Calculated properties

Within DFT (PBEsol), HfTiAg (I4mm) (+0.5% biaxial strain in the (100) plane) is found to have a theoretical VBM–CBM gap of 0.00 eV.
When AlN (P63mc) is measured, the volume is 10.43 Å³/atom (diffraction). rock-salt aluminium nitride was studied in r2SCAN meta-GGA, where its volume per atom equals 8.2 A^3/atom.
Within DFT (PBEsol), HfZr4O10 (R-3m) is found to have a volume per atom of 10.9 A^3/atom.
monoclinic nickel tungsten oxide (+2% uniaxial strain along [100]) was studied in DFT (PBEsol) (remark: not the ground state), where its softest optical mode frequency at q = 0 (negative if unstable) equals 96.88 cm⁻¹.
In the lab, WP (Pnma) shows a volume of 14.39 Å³/atom (diffraction). tungsten monophosphide (WP) (P63mc) was studied in r2SCAN meta-GGA, where its volume per atom equals 16.4 A^3/atom.
AgBiI4 (Imma) (+3% shear strain between [100] and [001]) was studied in DFT (PBE) (remark: doubtful), where its effective mass of electrons equals 0.41 m_0.
Ti4V3MoN4 (Pmm2) (-3% biaxial strain in the (010) plane) was studied in DFT (PBEsol), where its longest N bond length in the first coordination shell equals 2.127 Å and its ε_zz (z normal to the (010) plane) equals 1.534 %.
Measurements on CaMnO3 (Pnma) find an optical gap of 1.55 eV (at room temperature, from the onset of optical conductivity). CaMnO3 (Pnma) was studied in PW91 (remark: not the ground state), where its theoretical VBM–CBM gap equals 0.59 eV.
matlockite-type SrFCl (P4/nmm) (+3% uniaxial strain along [100]) was studied in r2SCAN meta-GGA, where its effective mass of electrons equals 0.55 m_0.
beta-trimagnesium diarsenide (P-3m1) (+1% biaxial strain in the (10-10) plane) was studied in PBE+D3(BJ), where its direction-averaged hole mass m_h (harmonic mean) equals 0.152 m_0, its total energy per atom referenced to zero strain equals 1.248 meV atom⁻¹ and its average of the two in-plane principal stresses (tension taken as positive) equals 0.951 GPa.
InCu3O2 (R-3m) (+3.6% biaxial strain in the (0001) plane) was studied in CHGNet 0.3.0 (machine-learned potential), where its softest optical mode frequency at q = 0 (negative if unstable) equals -38.72 cm⁻¹.
Na3Li2Cl5 (C2/m) was studied in WC (remark: doubtful), where its direction-averaged hole mass m_h (harmonic mean) equals 1.404 m_0.
Within PET-OMat-S (machine-learned potential), W5MoN6 (P-6m2) is found to have a softest optical mode frequency at q = 0 (negative if unstable) of 40.70 cm⁻¹.
K2NiGaAs2 (Cmce) was studied in DFT (PBE), where its heat of formation equals -0.33 eV per atom.
Experiment gives BaSnO3 (cubic perovskite, Pm-3m) a highest zone-centre phonon of 723 cm⁻¹ (single crystal, LO3 mode, flux-grown, far-IR spectroscopy). Within DFT (PBEsol), cubic barium metastannate (Pm-3m) (-0.5% uniaxial strain along [111]) (remark: without LO-TO splitting) is found to have a maximum zone-center phonon frequency (no LO-TO splitting) of 616 cm⁻¹.
Within DFT-LDA, Ga3P2As (P3m1) (+1.5% shear strain between [11-20] and [0001]) is found to have a direction-averaged hole mass m_h (harmonic mean) of 0.158 m_0, a total energy per atom referenced to zero strain of 0.671 meV atom⁻¹ and a shear stress of 0.699 GPa.
V2Mo4TlO17 (P-3m1) was studied in r2SCAN meta-GGA, where its largest single-site spin moment (m_max) equals 0.080 μ_B.
Within r2SCAN meta-GGA, a 2D slab of BiSbS3 is found to have an effective mass of electrons of 0.21 m_0.
Ni3PSn2Cl (R3m) (+2% uniaxial strain along [11-20]) was studied in PET-OMat-S (machine-learned potential), where its total energy per atom referenced to zero strain equals 1.362 meV atom⁻¹ and its σ_uniaxial (tensile > 0) equals 1.265 GPa.
LiPdIn2 (Fm-3m) was studied in MACE-MPA-0 (machine-learned potential), where its heat of formation equals -0.46 eV per atom.
Within PET-OMat-S (machine-learned potential), Cs2LaYZn2Te6 (C2/m) (+2% uniaxial strain along [001]) is found to have a volume per atom of 39.6 A^3/atom.
CuRhO2 (R-3m) (at 6 GPa) was studied in DFT (PBEsol), where its DOS near E_F (about ±0.2 eV) equals 0.941 states/eV per atom.
Within r²SCAN+rVV10, lead monoselenide (PbSe) (Cmcm) (on the lattice of PbS) is found to have an average nearest-neighbor distance of 2.808 Å and an average nearest-neighbor distance at the 5-coordinate Se site of 2.940 Å.
Within HSE06@PBE, CsCNO (Pnma) is found to have a theoretical VBM–CBM gap of 5.88 eV.